Ruddlesden–Popper Sr3Ir2O7 (Ccce): calculated and measured properties

Band gap. Experiment gives 0.13 eV (tetragonal Ruddlesden-Popper n=2, quoted earlier experiment) and 0.1 eV (Ruddlesden-Popper n=2, single crystal, 10 K, reflectance and ellipsometry). Calculations give 0.00 eV with GGA-PBEsol, 0.00 eV with GGA-PBE and 0.00 eV with r²SCAN.